Within GLLB-SC, LiAsF6 [R-3] is found to have a computed bandgap energy of 8.65 eV.
Ga3PAs2 [Imm2] was studied in r2SCAN, where its formation enthalpy equals -0.48 eV atom⁻¹.
Within HSE06@PBE, HfGeO4 [I-4m2] (on the lattice of HfSiO4) is found to have a computed direct band gap of 6.380 eV.
Within PBE, Cu2HgSiSe4 [I-4] is found to have a volume of 23.5 Å³ per atom.
Au2Ge [Fd-3m] was studied in PET-OMat-S (machine-learned potential), where its formation enthalpy equals 0.19 eV atom⁻¹.
Within PBEsol, a two-dimensional (2D) nanosheet of WMoS3Se (-0.8% uniaxial strain in its plane, at right angles to a shortest lattice vector) (remark: doubtful) is found to have an E_vac − E_CBM of 4.05 eV.
Within optB88-vdW, ordered Hf0.5Ti0.5O2 [Pmmn] is found to have a volume of 10.6 Å³ per atom.
ordered Ga0.4Al0.6As [R3m] was studied in SevenNet-0 (machine-learned potential), where its formation enthalpy equals -0.44 eV atom⁻¹.
cubic SrRuO3 [Pm-3m] was studied in LDA (remark: doubtful: it includes the strain energy of another functional's geometry), where its energy difference ΔE with respect to the I4/mcm phase equals 22.15 meV per atom.
ordered Ta0.5Nb0.5C [P-6m2] (on the lattice of TaNbN2) was studied in PBEsol, where its average DOS within approximately ±0.2 eV of the Fermi level equals 0.717 states/eV per atom and its average electron speed at the Fermi level equals 3.992 10⁵ m/s.
Within TPSS, Ca2ZrTiO6 [Fm-3m] is found to have a volume of 12.8 Å³ per atom.
Within SevenNet-l3i5 (machine-learned potential), Sr2HfMnO6 [P4/mmm] (+3% uniaxial strain along [100]) (remark: not the ground state) is found to have a volume of 13.4 Å³ per atom.
As measured, unstrained TiSe2 (CdI2 type (C6), P-3m1) has a = 3.54, c = 5.99 Å. As measured, unstrained TiSe2 (hexagonal, P-3m1) has a density of 5.26 g/cm³. Within PBE+D3(BJ), 1T-TiSe2 (-1.5% biaxial strain in the (0001) plane) is found to have a unit cell dimension a of 3.429 Å, a unit-cell parameter c of 5.907 Å, a mass density of 5.681 g/cm^3, an avg. NN distance r_NN of 2.531 Å, a shortest Ti nearest-neighbour distance of 2.531 Å and a longest Ti–neighbour distance in the first coordination sphere of 2.531 Å.
Within rVV10, AlB3N4 [R3m] (at 0.5 GPa) is found to have a computed direct band gap of 0.416 eV.
Within r2SCAN, hexagonal diamond Si [P63/mmc] is found to have a lowest zone-centre optic mode frequency (negative when imaginary) of 110.0 1/cm.
When MgGeO3 (R-3) is measured, the volume is 9.67 Å³/atom (diffraction). ilmenite-type MgGeO3 [R-3] was studied in PBE+U, where its volume equals 10.3 Å³ per atom.